Calculated properties

Calculations on gamma-In2S3 (P-3m1) (-2% biaxial strain in the (0001) plane) with PBE+D3(BJ) yield a mean atomic volume of 21.9 A^3/atom. Experimentally, unstrained In2S3 (R-3c) has a volume of 21.83 Å³/atom (diffraction).
Calculations on ordered Sn0.5Ge0.5S0.5Se0.5 (P3m1) with DFT-PBEsol yield a mean atomic volume of 23.8 A^3/atom.
Calculations on gamma-InSe with SevenNet-0+D3(BJ) (machine-learned potential) yield a mean atomic volume of 29.8 A^3/atom.
With DFT-PBEsol, we obtain for Heusler MnPd2Ge (+1.5% biaxial strain in the (001) plane) a mean atomic volume of 14.4 A^3/atom.
With WC, we obtain for Rb6PbO5 (rubidium lead oxide) (I4mm) a mean atomic volume of 20.9 A^3/atom.
With PET-OMat-S (machine-learned potential), we obtain for CsCl-type RuSi (Pm-3m) (-1% biaxial strain in the (001) plane) a mean atomic volume of 12.5 A^3/atom.
Calculations on Li6TiMn2F18 (lithium titanium manganese fluoride) (P-3m1) with PBE+U yield a mean atomic volume of 10.9 A^3/atom.
Calculations on Fe7Mo intermetallic (Im-3m) with MACE-MPA-0 (machine-learned potential) yield a mean atomic volume of 12.2 A^3/atom.
With MACE-MPA-0+D3(BJ) (machine-learned potential), we obtain for In4NP3 (R3m) (-3% uniaxial strain along [1-100]) a mean atomic volume of 22.9 A^3/atom.
With GFN1-xTB (tight binding), we obtain for Bi3Te2Se (P3m1) (-1.6% biaxial strain in the (0001) plane) a mean atomic volume of 29.2 A^3/atom.
With DFT-PBEsol, we obtain for Zn3BiPAs2 (P-6m2) a mean atomic volume of 26.3 A^3/atom.
Calculations on ordered TiCl1.5I1.5 (Pm) with vdW-DF-cx yield a mean atomic volume of 30.0 A^3/atom.
Calculations on AgAlS2 (silver aluminum sulfide) (P3m1) (+2% uniaxial strain along [1-100]) with PET-MAD-S 1.6 (machine-learned potential) yield a mean atomic volume of 18.5 A^3/atom. When unstrained AgAlS2 (P3m1) is measured, the volume is 18.14 Å³/atom (diffraction).
With DFT-PBE, we obtain for Li2Ni3NbO8 (P63mc) (-3% biaxial strain in the (0001) plane) a mean atomic volume of 9.7 A^3/atom.
Calculations on LuGa2AlO6 (lutetium gallium aluminum oxide) (Cm) with PET-OMAD-S (machine-learned potential) yield a mean atomic volume of 11.4 A^3/atom.
Calculations on CuSnO2 (P4mm) with PBE+D3(BJ) yield a mean atomic volume of 15.3 A^3/atom.
With rev-vdW-DF2, we obtain for AuInSi (gold indium silicide) (I4mm) a mean atomic volume of 20.0 A^3/atom.
With PET-OMAD-S+D3(BJ) (machine-learned potential), we obtain for 15R-SiC (+1.2% biaxial strain in the (0001) plane) a mean atomic volume of 10.4 A^3/atom. As measured, unstrained SiC (P3m1) has a volume of 10.35 Å³/atom (diffraction).
Calculations on AuPdSn2 (P-3m1) with PET-OMAD-S (machine-learned potential) yield a mean atomic volume of 20.9 A^3/atom.
Calculations on K2NaGaAs2 (Ibam) with r2SCAN+D3(BJ) yield a mean atomic volume of 26.5 A^3/atom. As measured, K2NaGaAs2 (Ibam) has a volume of 27.31 Å³/atom (diffraction).
Calculations on L12 TaCo3 (at 1.5 GPa) with DFT (r2SCAN) yield a mean atomic volume of 11.7 A^3/atom. Experiment gives TaCo3 (Pm-3m) at ambient pressure a volume of 12.36 Å³/atom (diffraction).
Calculations on thortveitite-type Mg2As2O7 (-3% biaxial strain in the (010) plane) with DFT-PBEsol yield a mean atomic volume of 11.8 A^3/atom. Measurements on unstrained Mg2As2O7 (C2/m) find a volume of 11.77 Å³/atom (diffraction).
With PBE+U, we obtain for Li2EuSiO4 (P3121) a mean atomic volume of 11.7 A^3/atom.
Calculations on Sr2FeVO6 (strontium iron vanadium oxide) (P4/mmm) with SevenNet-0 (machine-learned potential) yield a mean atomic volume of 12.1 A^3/atom.